VPBr in P63mc by r2SCAN+rVV10 -> maximum atom-resolved spin moment 0.576 Bohr magnetons
Sb$_{4}$SeS$_{3}$I$_{4}$ in Pm, no. 6 by PBE+D3(BJ) -> hole conductivity effective mass (directional harmonic mean) 1.048 m₀, ΔH$_{mix}$ relative to SbSeI (Pnma) and SbSI (Pnma) 1.873 meV per atom
Na$_{2}$Li$_{2}$Ba$_{3}$SrH$_{12}$ in P$\bar{4}$m2, no. 115 by PBE+D3 -> computed largest spacing between adjacent energy levels near the Fermi level 1.865 eV, computed occupied-unoccupied gap 1.865 eV
MgCdZnTe$_{3}$ in P3m1, no. 156, (11$\bar{2}$0) face, 9.1 Å film by PBE+D3 -> valence band maximum below the vacuum level 5.46 eV
rock-salt HfN, (110) face, 6.4 Å film by PBEsol -> surface energy σ 3.08 J m⁻²
WNi4 in I4/m, (110) surface, 8.0 Å film by PBE (remark: doubtful: it includes the strain energy of another functional's geometry) -> surface energy σ 2.66 J m⁻²
CaCl2 in Fm-3m by PBEsol -> maximum phonon frequency at Γ (simulation cell) 227.1 cm^-1
GeTe, (11$\bar{2}$0) thin film, about 13 Å thick by PBE -> valence band maximum below the vacuum level 4.76 eV
Ga$_{2}$AlAs$_{3}$ in P3m1, no. 156, (11$\bar{2}$0) face, 8.0 Å film by PBEsol -> surface energy σ 0.71 J m⁻²
Fe$_{2}$CoPd in P4/mmm, no. 123, (110) face, 7.6 Å film by PBEsol -> density of states N(E) averaged over approximately E$_{F}$ ± 0.2 eV 0.901 states/eV per atom, maximum atom-resolved spin moment 2.947 Bohr magnetons
ZrGa2-type TiAl$_{2}$, (010) face, 12.1 Å film by r2SCAN -> density of states N(E) averaged over approximately E$_{F}$ ± 0.2 eV 0.444 states/eV per atom
chalcostibite CuSbS$_{2}$ by PET-MAD-S 1.6 (machine-learned potential) -> E$_{form}$ -0.34 eV/atom [experiment: formation enthalpy -126.9 kJ/mol, or -0.3288 eV/atom (powder, 298 K, EMF with a Cu+ solid electrolyte)]
NiAg in P$\bar{6}$m2, no. 187, (11$\bar{2}$0) face, 6.7 Å film by r2SCAN (remark: doubtful) -> net magnetization 0.30 μ_B/atom
Co4NiCu in Cm by MACE-MPA-0 (machine-learned potential) -> volume 11.1 Å³ per atom
Na$_{4}$Ag$_{4}$Se$_{2}$TeS in I4mm, no. 107 by PBE -> computed band gap 0.27 eV
MgGeN$_{2}$ in P3m1, no. 156 by PBEsol -> bulk modulus B$_{0}$ 140 GPa
MgBe$_{3}$O$_{4}$ in Cm, no. 8, (010) face, 5.7 Å film by PBE0@PBE -> electron affinity χ 1.34 eV
Hf2ZrSSe5 in Cm, sheet, 2 layers by PET-OMAD-S+D3(BJ) (machine-learned potential) -> cleavage energy E$_{cl}$ 0.74 J m⁻²
Si$_{2}$C in Fd$\bar{3}$m, no. 227, (001) face, 8.1 Å film by PBE -> computed band gap 0.00 eV
Sc$_{4}$InAl$_{2}$GaN$_{8}$ in P2/m, no. 10, $\mathrm{Zn_{Al}}$ center, 1 in 4 by PW91 (remark: doubtful: it includes the strain energy of another functional's geometry) -> energy of substitution 3.42 eV
C49 ZrSi$_{2}$, (001) face, 9.2 Å film by PBE -> surface energy σ 1.51 J m⁻²
theta-Al2O3 in C2/m, neutral O vacancy (site 1 of 3), 30-atom cell by HSE06@PBE -> computed largest spacing between adjacent energy levels near the Fermi level 4.366 eV, computed occupied-unoccupied gap 4.366 eV [experiment: undoped Al2O3 (θ, C2/m): band gap 7.4 eV]
Sb$_{2}$Se$_{3}$ in Pnma, no. 62, two-dimensional (2D) nanosheet, 2 layers by rev-vdW-DF2 -> valence band maximum below the vacuum level 5.15 eV [experiment: Sb2Se3 (orthorhombic, Pbnm setting, Pnma): ionisation energy 5.13 eV ((100) face, XPS valence band edge and secondary electron cut-off)]
TaMoSSe$_{3}$ in P3m1, no. 156, $\mathrm{Br_{S}}$ center, 1 in 4 by PBE -> density of states N(E) averaged over approximately E$_{F}$ ± 0.4 eV 0.486 states/eV per atom